Computed values

Formula & Symmetry & System & experimental value & Method & Remark & Result \\
\hline
TiTa$_2$IrCo$_8$ & Cm, #8 & biaxially strained by -2% in the (001) plane & - & GGA-PBE & - & electronic density of states near the Fermi level (within about 0.4 eV) 1.084 states/eV per atom; strain energy 17.91 meV per atom; avg. in-plane stress (+ = tension) -12.06 GPa \\
BiSbSeTe$_2$ & Cm, #8 & - & - & r2SCAN+D3(BJ) & - & volume 31.9 A^3/atom \\
MoNbCo6 & P4/mmm & - & - & SevenNet-l3i5 (machine-learned potential) & - & Hill shear modulus 84.24 GPa; polycrystalline Young's modulus (Hill) 226.1 GPa; C$_{11}$ 317.4 GPa; C$_{12}$ 204.1 GPa; C$_{13}$ 196.4 GPa; C$_{33}$ 315.9 GPa \\
SnMo$_3$Se$_8$ & Imm2, #44 & - & - & PBE+D3(BJ) & - & formation energy -0.41 eV/atom \\
Hf$_3$TiSe$_4$Te$_4$ & - & nanosheet, in the Hf$_3$ZrSe$_4$Te$_4$ lattice & - & rSCAN & - & calculated band gap 0.00 eV \\
SrTl & Pm$\bar{3}$m, #221 & biaxially strained by +1.2% in the (001) plane & - & GGA-PBEsol & - & ρ 7.326 g/cm^3; ⟨d$_{NN}$⟩ 3.503 Å; minimum distance from Tl to its nearest neighbors 3.503 Å; maximum first-shell bond length around thallium 3.503 Å; strain along the (001) plane normal -0.818 % \\
InGa3Se4 & P3m1 & - & - & PET-OMat-S+D3(BJ) (machine-learned potential) & - & C$_{44}$ 10.66 GPa \\
A-type Y$_2$O$_3$ & - & ε$_{biax}$ = +2% in the (10$\bar{1}$0) plane, all other strains zero & unstrained Y2O3 (Ia-3): highest zone-centre phonon = 592 cm⁻¹ (powder, Raman) & CHGNet 0.3.0 (machine-learned potential) & without LO-TO splitting & top zone-centre optical mode 442 cm-1 \\
Hf$_3$Se$_5$Te & - & nanosheet, -1.6% uniaxial strain along the shortest lattice vector & - & PET-OMAD-S (machine-learned potential) & - & strain energy 1.765 meV per atom; uniaxial stress (tension positive) -0.897 N/m \\
VBGe$_2$ & R3m, #160 & - & - & GGA-PBE & doubtful: it includes the strain energy of another functional's geometry & formation energy 0.23 eV/atom \\
TiIrAl$_2$ & I4/mmm, #139 & - & - & SevenNet-0 (machine-learned potential) & doubtful; without LO-TO splitting & top zone-centre optical mode 293 cm-1 \\
Sn$_4$GeS$_5$Se$_5$ & P3m1, #156 & biaxially strained by -1.5% in the (0001) plane & - & PBE+D3(BJ) & - & strain energy 4.716 meV per atom; avg. in-plane stress (+ = tension) -2.115 GPa \\